First-principles data

crystal, symmetry, case, measured, functional, remark, result
BiPtS, P213, -, -, r2SCAN meta-GGA, -, formation energy -0.4 eV per atom
MoIr2Si3, Pmc21, -, -, r2SCAN meta-GGA, -, permittivity at 633 nm (ε1) 3.9; permittivity at 633 nm (ε2) 14
PbFe2I8, C2/m, -, -, r2SCAN+U+rVV10, -, mean Bader charge (Pb) 1.01 e; mean Bader charge (Fe) 1.14 e; mean Bader charge (I) -0.41 e
Gd2CuSi3, Fmmm, -, -, r2SCAN meta-GGA, -, states at the Fermi level per eV per atom of its element (Gd 5d) 0.49; states at the Fermi level per eV per atom of its element (Gd 4f) 0.023; states at the Fermi level per eV per atom of its element (Cu 3d) 0.063; states at the Fermi level per eV per atom of its element (Si 3p) 0.091
Cs2Pa3ReO12, R-3m, -, -, r2SCAN meta-GGA, -, distance to the next valence band 0.14 eV
ScInAl, P-6m2, -, -, r2SCAN meta-GGA, -, permittivity at 633 nm (ε1) 1.5; permittivity at 633 nm (ε2) 18
Nb5Rh4Ir, P4/mmm, -, -, r2SCAN meta-GGA, -, states at the Fermi level per eV per atom of its element (Nb 4d) 0.96; states at the Fermi level per eV per atom of its element (Rh 4d) 0.43; states at the Fermi level per eV per atom of its element (Ir 5d) 0.39
Sr2Zn4GaSi3, P-4m2, -, -, r2SCAN meta-GGA, -, mean interband ε2 from 800 to 2500 nm 16
ZrSnTe3, Pnma, 119Sn Mössbauer spectrum, -, r2SCAN+rVV10, -, isomer shift against CaSnO3 or SnO2 (Sn) 3.26 mm/s; quadrupole splitting (Sn) 0.64 mm/s; field gradient Vzz (Sn) -7.19 ×10²¹ V/m²; field gradient's asymmetry (Sn) 0.67
Na2LiNp3Se6, C2/m, -, -, HSE06 hybrid DFT, -, calculated least direct gap 1.60 eV
Ti5MoIr6, Immm, -, -, r2SCAN meta-GGA, -, unscreened plasma energy of free electrons 3.63 eV; least unscreened plasma energy over polarisations 3.15 eV; lowest plasmon 13.38 eV; sunlight absorbed by an opaque piece 43 %; daylight through a 10 nm film 11 %; width of hyperbolic range 0.00 eV
Cu6SnO8, Fm-3m, -, -, r2SCAN meta-GGA, -, mean spins with what they induce (Cu) 0.77 μB
Cs3Rb3VBr8, R-3m, -, -, HSE06 hybrid DFT, -, calculated least direct gap 3.62 eV
Ba3CrPu2O9, P-3m1, -, -, HSE06 hybrid DFT, -, calculated least direct gap 1.80 eV
K6Ge2O7, P21/c, -, -, r2SCAN + spin-orbit coupling, -, valence spin splitting 0.00 meV; valence spin splitting coefficient α 0.00 eV Å; conduction spin splitting 0.00 meV; conduction spin splitting coefficient α 0.00 eV Å
Y2GaSb, Cmcm, -, -, r2SCAN+rVV10, -, states at Fermi level with spin-orbit coupling 0.31 per eV per atom
LiTi3Cl8, Cm, -, -, r2SCAN+U+rVV10, -, volume 22 Å³ per atom
C4H7O3N, Pc, -, "volume 9.25 Å³/atom (120 K, diffraction)", r2SCAN+rVV10, -, volume 9 Å³ per atom
C10H6Br2Cl2CuF2N2, P21/c, -, -, r2SCAN+rVV10, -, distance to the next valence band of its spin 0.00 eV; distance to the valence top of the other spin 0.66 eV
Zr3TaRu4, Pmmm, -, -, r2SCAN meta-GGA, -, states at the Fermi level per eV per atom of its element (Zr 4d) 0.31; states at the Fermi level per eV per atom of its element (Ta 5d) 0.49; states at the Fermi level per eV per atom of its element (Ru 4d) 0.53
Ba2NF, P-3m1, -, -, r2SCAN meta-GGA, -, "electrons per atom (filled shells, Ba 5p) 5.9; band centre from the valence band top (filled shells, Ba 5p) -12.31 eV; electrons per atom (filled shells, N 2p) 4.7; band centre from the valence band top (filled shells, N 2p) -0.30 eV; electrons per atom (filled shells, F 2p) 5.7; band centre from the valence band top (filled shells, F 2p) -5.32 eV"
Y8Ge5Sb, I-4, -, -, r2SCAN meta-GGA, "metallic, and in good metals electrons carry most of the heat", bulk over shear modulus 1.68; longitudinal sound speed 4.73 km/s; transverse sound speed 2.72 km/s; mean sound speed 3.03 km/s; Debye temperature 307 K; minimum lattice thermal conductivity 0.66 W/(m K)
Y(NO3)3, P21/c, -, -, r2SCAN+rVV10, -, elastic constant (C46) -0.6 GPa
Sc4SiAsTe2, P2/m, -, -, r2SCAN meta-GGA, -, nearest neighbours (Sc–Si) 2.68 Å; nearest neighbours (Sc–As) 2.73 Å; nearest neighbours (Sc–Te) 2.96 Å